compound, space group, case, measured, method, remark, result
β-cristobalite-type GeO2, I-42d, -, "GeO2 (rutile-type, P42/mnm): highest zone-centre phonon = 873 cm⁻¹ (300 K, micro-Raman spectroscopy)", DFT (PBEsol), without LO-TO splitting, maximum zone-center phonon frequency (no LO-TO splitting) 895 cm-1
TiTaNb2, No. 99, -, -, DFT (PBEsol), without LO-TO splitting, maximum zone-center phonon frequency (no LO-TO splitting) 234 cm-1
cubic barium dichloride, -, -, volume = 32.95 Å³/atom (diffraction), rSCAN, -, V/N 33.1 Å^3/atom
LuYO3, No. 156, -, -, SCAN, -, reciprocal of the direction-averaged inverse hole effective mass 0.933 m_0
trimagnesium diantimonide, No. 164, -1.5% equibiaxial strain in (0001), -, DFT (PBEsol), without LO-TO splitting, maximum zone-center phonon frequency (no LO-TO splitting) 251 cm-1
AlB2-type tantalum diboride, -, under +1.8% shear between [1-100] and [0001], -, MACE-MPA-0 (machine-learned potential), -, strain energy per atom 2.683 meV per atom; shearing stress (τ) 5.174 GPa
Heusler TiCu2In, No. 225, -, -, DFT (PBEsol), -, formation enthalpy -0.15 eV per atom
layered lithium cobaltate, -, at p = 15 GPa, -, PBE0, -, calculated band gap Eg 5.10 eV
InAl2P2N, P3m1, -, -, DFT (PBEsol), -, "C44 37.13 GPa; Poisson's ratio from the Hill-averaged bulk and shear moduli 0.297; hardness (Vickers, empirical estimate) 6.814 GPa; polycrystalline longitudinal sound velocity 6.542 km s⁻¹; transverse sound velocity vt of the polycrystalline aggregate 3.516 km s⁻¹; Debye temperature from elastic constants 441.5 K"
B3 aluminum monophosphide, -, -, thermal conductivity = 0.9 W/(cm K) (300 K), PET-OMat-S (machine-learned potential), -, "lattice thermal conductivity at 300 K, averaged over x, y and z 92.09 W/m-K; average κL at 300 K (isotopically pure) 92.09 W/m-K"
lithium fluoride, -, at p = 15 GPa, "LiF (Fm-3m) at ambient pressure: shear modulus = 51.5 GPa (treated as isotropic solid); LiF (NaCl type, Fm-3m) at ambient pressure: C11 = 113.97 GPa (single crystal, 298 K); LiF (cubic, Fm-3m) at ambient pressure: Young's modulus = 116 GPa (polycrystal, 293 K, isotropic average from single-crystal data), C12 = 46 GPa (single crystal, 298 K); LiF (rock salt, Fm-3m) at ambient pressure: C44 = 62.81 GPa (single crystal)", DFT (PBEsol), -, shear modulus (VRH average) 82.30 GPa; polycrystalline Young's modulus (Hill) 204.9 GPa; C11 259.6 GPa; C12 71.03 GPa; C44 75.16 GPa
Nb2TaC3, No. 164, -, -, PET-OMAD-S (machine-learned potential), -, C44 179.2 GPa; Poisson's ratio from the Hill-averaged bulk and shear moduli 0.286; polycrystalline longitudinal sound velocity 6.804 km s⁻¹; transverse sound velocity vt of the polycrystalline aggregate 3.726 km s⁻¹; Debye temperature from elastic constants 556.0 K
hexagonal close-packed yttrium, -, -, volume = 33.18 Å³/atom (diffraction), PW91, -, V/N 32.5 Å^3/atom
fluorite-type vanadium dihydride, -, -, volume = 6.49 Å³/atom (diffraction), vdW-DF-cx, -, V/N 6.1 Å^3/atom
ZrSiC2, No. 156, uniaxial strain ε = +2.4% along [11-20], -, PET-OMat-S (machine-learned potential), -, V/N 13.7 Å^3/atom
α-lithium metagallate, No. 166, -, LiGaO2 (Pna21): volume = 10.75 Å³/atom (diffraction), MS2, -, V/N 9.0 Å^3/atom